Ti2Cu3Ag3 (P21/m), 2 + 2 superlattice | DFT-r2SCAN | volume per atom: 14.9 Å³ per atom
rhombohedral BiHgAs (R3m, No. 160) | DFT-PBEsol | volume per atom: 27.3 Å³ per atom
cubic Ga2Y (Fd-3m, No. 227) | BEEF-vdW | volume per atom: 19.9 Å³ per atom [measured: Ga2Y (P6/mmm): volume = 21.10 Å³/atom (diffraction)]
Ti3S (Cmcm) | DFT-r2SCAN | volume per atom: 15.0 Å³ per atom
rhombohedral HgCdSeS (R3m, No. 160), 1 + 1 superlattice | HSE12s+SOC | volume per atom: 21.9 Å³ per atom
trigonal ZnMgS2 (P3m1, No. 156), 3 + 3 superlattice | CHGNet 0.3.0 (machine-learned potential) | volume per atom: 21.6 Å³ per atom
tetragonal CoWTiNb (P4mm, No. 99) | DFT-PBEsol | volume per atom: 14.7 Å³ per atom
hexagonal CrVTi10 (P-62m, No. 189), 2 + 2 superlattice | SevenNet-0 (machine-learned potential) | volume per atom: 16.6 Å³ per atom
cubic PbSnW6 (F4132, No. 210), 2 + 2 superlattice | PET-OMAD-S (machine-learned potential) | volume per atom: 16.8 Å³ per atom
rhombohedral CuPtBa2 (R3m, No. 160) | PET-OMat-S (machine-learned potential) | volume per atom: 37.6 Å³ per atom
monoclinic In4SbAs2P (Cm, No. 8), 1 + 1 superlattice | PET-OMat-S (machine-learned potential) | volume per atom: 30.5 Å³ per atom
trigonal MoCrMg2N4 (P-3m1, No. 164), 2 + 2 superlattice | r2SCAN-L | volume per atom: 9.2 Å³ per atom
tetragonal WMo (P4/nmm, No. 129), 4 + 4 superlattice | EAM (force field) | volume per atom: 15.8 Å³ per atom
monoclinic RhAlK2SeS3 (Cm, No. 8), 1 + 1 superlattice | PET-OMAD-S+D3(BJ) (machine-learned potential) | volume per atom: 19.8 Å³ per atom
SrCaAgMg (P-1), 2 + 2 superlattice | PET-MAD-S 1.6 (machine-learned potential) (remark: doubtful: it relaxed to a cell whose proportions differ from the given one's by over 8%) | volume per atom: 32.8 Å³ per atom
Hf3Zr3PtPd (R3), 1 + 1 superlattice | DFT-HSE06 | volume per atom: 20.0 Å³ per atom
tetragonal Au3Mo (I4/mmm, No. 139) | EAM (force field) (remark: doubtful: it relaxed to a cell whose proportions differ from the given one's by over 8%) | volume per atom: 17.2 Å³ per atom
Rh6CoNi (P4/mmm), 1 + 1 superlattice | MACE-MPA-0 (machine-learned potential) | volume per atom: 13.6 Å³ per atom
TaNbAu8Ag2 (P4/mmm), 2 + 2 superlattice | DFT-PBEsol | volume per atom: 16.9 Å³ per atom
rhombohedral cadmium titanium oxide (R3c, No. 161) | MACE-MPA-0+D3(BJ) (machine-learned potential) | volume per atom: 11.4 Å³ per atom [measured: CdTiO3 (Pna21): volume = 11.03 Å³/atom (diffraction)]
trigonal Sr4Ag4AsPBi2 (P3m1, No. 156), 1 + 1 superlattice | PET-MAD-S 1.6 (machine-learned potential) | volume per atom: 27.1 Å³ per atom
rhombohedral AlZnAuCuSc4 (R-3m, No. 166), 2 + 2 superlattice | DFT-r2SCAN | volume per atom: 18.7 Å³ per atom
tetragonal Al4Au3SrBaAs (P-4m2, No. 115), 2 + 2 superlattice | DFT-HSE06 | volume per atom: 22.1 Å³ per atom
rhombohedral Fe3TiHfAs2 (R3m, No. 160), 1 + 1 superlattice | DFT-HSE06 | volume per atom: 13.2 Å³ per atom